First-principles data

Compound, Space group, System, Method, Remark, Highest Γ-point phonon frequency [cm^-1], experimental value
Heusler CuNi2Sb, -, -, HSE06 hybrid DFT, without LO-TO splitting, 214, -
SrLa2Te2F4, I4/mmm, -, r²SCAN+D3(BJ), without LO-TO splitting, 365, -
InSrP, #156, -, DFT (PBEsol), without LO-TO splitting, 244, -
BiSeBr, #11, in the unit cell of BiTeBr, r²SCAN+D3(BJ), without LO-TO splitting, 175, "BiSeBr (Pnma): highest zone-centre phonon 180 cm⁻¹ (film, Raman)"
rock-salt SrO, #225, -, DFT-LDA, without LO-TO splitting, 218, highest zone-centre phonon 224.2 cm⁻¹ (TO mode)
Sn2Ir2Zn, #164, in the unit cell of MgIr2Sn2, MACE-MPA-0 (machine-learned potential), without LO-TO splitting, 179, -
SnPbSSe, #10, -, GAM, without LO-TO splitting, 185, -
Al2ZrSr2BaO9, #164, -1% equibiaxial strain in (0001), PET-OMat-S (machine-learned potential), without LO-TO splitting, 759, -